DFT results

LDA predicts that CdO6P2 [P-31m] (remark: doubtful: it includes the strain energy of another functional's geometry) has a formation enthalpy of -2.3 eV per atom.
GAM predicts that Se3W [Im-3] has a softest optical mode frequency at q = 0 (negative if unstable) of 57.87 cm^-1.
r2SCAN gives Cd2Hg2SSeTe2 [Amm2] a maximum zone-centre phonon frequency ω_max of the modelled cell of 222.7 cm^-1 and an excess enthalpy over a mechanical mixture of Amm2 Hg4SSeTe2 and Amm2 Cd4SSeTe2 of 4.995 meV/atom.
v2-sregTM gives LiTe2Y [P3m1] a directionally averaged hole effective mass (harmonic mean) of 0.391 m₀.
HSE06 gives Na2Sn2O5 [C2/m] a calculated Eg of 2.8 eV.
HSE06 predicts that BaY [Cmmm] has a density of electronic states g(E) within roughly 0.2 eV on either side of the Fermi level of 1.324 states/eV per atom and an average band velocity magnitude at EF of 2.784 10⁵ m/s.
AM05 gives Ba2SbBr [P4/mmm] a cell volume per atom of 41 Å³/atom.
r2SCAN gives B4InN5 [Imm2] (at 4.5 GPa) a lattice parameter a of 2.693 Å, a b-axis lattice constant of 13.99 Å, a lattice parameter c of 3.856 Å, a density ρ of 5.216 g cm⁻³, an average nearest-neighbor distance ⟨dNN⟩ of 1.618 Å and a shortest In nearest-neighbour distance of 2.045 Å.
optB86b-vdW predicts that GeLu4S4Si3 [I-42m] (remark: doubtful: it includes the strain energy of another functional's geometry) has an excess enthalpy over a mechanical mixture of P4/nmm LuGeS and P4/nmm LuSiS of 3.936 meV/atom.
As measured, unstrained S2Sn (CdI2 type, P-3m1) has a smallest direct gap of 2.88 eV (single crystal, forbidden direct transitions, optical absorption). HSE06 predicts that S2Sn [Pnnm] (on the lattice of PbS2) has a calculated minimum direct band gap of 1.146 eV.
PBEsol gives Ba2SrPbPt2O6 [Cm] (+1.6% biaxial strain in the (010) plane, other dimensions held) a softest optical mode frequency at q = 0 (negative if unstable) of 28.74 cm^-1.
optB86b-vdW predicts that BeCd3S2Te2 [R3m] (remark: doubtful: it includes the strain energy of another functional's geometry) has a formation enthalpy of -0.5 eV per atom.
PET-OMat-S+D3(BJ) (machine-learned potential) gives CrSiTe3 [R-3] (+0.8% uniaxial strain along [1-100]) an energy relative to the unstrained structure of 0.386 meV/atom and a uniaxial tensile stress (negative in compression) of 0.609 GPa.
When unstrained SZn (β, F-43m) is measured, the band gap is 3.6 eV (0 K). HSE06 gives zincblende SZn [F-43m] (+4.5% shear strain between [110] and [001]) a calculated Eg of 3.1 eV.
PBEsol gives Ti2ZrNi [P4/mmm] a Debye characteristic temperature from elastic data of 393.2 K.
In the lab, unstrained Pt (Fm-3m) shows a volume of 15.09 Å³/atom (diffraction). r2SCAN gives Pt (+3% uniaxial strain along [001]) a cell volume per atom of 15 Å³/atom.